compound	symmetry	case	observed	theory	remark	result
radium hafnium titanium oxide Ra₄Hf₃TiO₁₂	P4/mmm, no. 123	-	-	DFT (r2SCAN)	-	density 9.55 g/cm³; energy above competing phases 13 meV/atom; cohesive energy 6.67 eV/atom
kesterite-type ZnCu₂GeS₄	-	temperature: 600, bands: hse06, carriers: electrons, doping: 19	-	strained cells' levels (r2SCAN, without spin-orbit coupling)	-	electrons' deformation potential 6.4 eV
lanthanum nickel zinc silicide La₂Ni₃ZnSi₄	P4̄m2, no. 115	-	-	DFT (r2SCAN)	-	density 6.34 g/cm³; energy above competing phases 4 meV/atom; cohesive energy 4.93 eV/atom; states at Fermi level 0.39 per eV per atom
Ag2GeS3	Cc	-	Ag2GeS3 (Cmc21): volume 22.06 Å³/atom (diffraction)	DFT (r2SCAN)	-	volume 22.2 Å³/atom
antiperovskite La3AlN	Pm-3m	-	-	r2SCAN+rVV10	-	volume 26.2 Å³/atom
Ti₆CN₂	P4₂/mnm, no. 136	-	-	DFT (r2SCAN)	-	volume 12.5 Å³/atom
barium copper scandium selenide BaCuScSe₃	Cmcm, no. 63	-	-	a photodiode's simulation (drift-diffusion, with HSE06's gap and AMSET on r2SCAN's bands)	-	photodiode bandwidth 9.18 GHz; bandwidth-efficiency product 9.18 GHz; saturation current density 1570.8 A/cm²; quantum efficiency at 405 nm 100 %
lithium terbium selenide LiTbSe₂	R3̄m, no. 166	(0001) face	-	DFT (r2SCAN)	may be polar	surface energy 1.01 J/m2
intermetallic NbSn	P2₁3, no. 198	-	-	DFT (r2SCAN)	-	volume 20.2 Å³/atom
magnesium iron tin oxide Mg₃₀FeSnO₃₂	P4/mmm, no. 123	-	-	r2SCAN+U	-	free path beyond which half of the heat is carried at 300 K by the Boltzmann equation in r2SCAN+U 65.2 nm; share of the heat-carrying phonons' scattering that is by four-phonon collisions at 300 K by the Boltzmann equation in r2SCAN+U 4.6 %
inverse perovskite SnCa₃O	-	-	SnCa3O (Pm-3m): thermal conductivity 1.7 W/(m K) (polycrystal, doped, 290 K, four-contact measurement)	Boltzmann equation in r2SCAN	-	share of the lattice thermal conductivity that is tunnelling between modes at 300 K by the Boltzmann equation in r2SCAN 3.68 %; ratio of the lattice thermal conductivity in r2SCAN at 300 K in the best direction to that in the worst 1; lattice thermal conductivity in r2SCAN at 300 K in the worst direction 6.84 W/(m K); mean width of the phonons, as a share of their frequency, in r2SCAN at 300 K 1.5 %; mean lattice thermal conductivity at 300 K by the Boltzmann equation in r2SCAN 6.84 W/(m K)
Na2Lu2B2TeO10	P21/c	-	-	DFT (r2SCAN)	-	shear modulus 52 GPa; Young's modulus 136 GPa
ZrTi7N8	Fm-3m	-	-	anisotropic Eliashberg theory in r2SCAN	-	superconducting temperature by anisotropic Eliashberg theory in r2SCAN, with any correction for spin-orbit coupling 13.8 K
Y₂NS	R3̄m, no. 166	temperature: 300	-	Boltzmann equation in PET-MAD, on a structure that the potential relaxed and DFT didn't	without scattering by electrons; metallic, and in good metals electrons carry most of the heat; the lattice part leaves out scattering by electrons, so may be too high	mean lattice thermal conductivity at 300 K by the Boltzmann equation in a learned potential 13.27 W/(m K); lattice thermal conductivity in its best direction at 300 K by the Boltzmann equation in a learned potential 13.85 W/(m K); lattice thermal conductivity in its worst direction at 300 K by the Boltzmann equation in a learned potential 12.09 W/(m K); ratio of the best direction's lattice thermal conductivity to the worst's at 300 K by the Boltzmann equation in a learned potential 1.15; mean lattice thermal conductivity with one isotope of each element at 300 K by the Boltzmann equation in a learned potential 13.32 W/(m K); lattice thermal conductivity along a at 300 K by the Boltzmann equation in a learned potential 13.85 W/(m K)
SiP₂O₇(213̄0) surface	P6₃/m, no. 176	-	-	DFT (r2SCAN)	-	surface energy 1.12 J/m2
ytterbium bromide YbBr₂	Pbcn, no. 60	-	-	fully quasi-harmonic phonons in HSE06 (with r2SCAN's k-mesh correction)	-	mean linear thermal expansion at 300 K in the full quasi-harmonic approximation by HSE06 17.2 10⁻⁶/K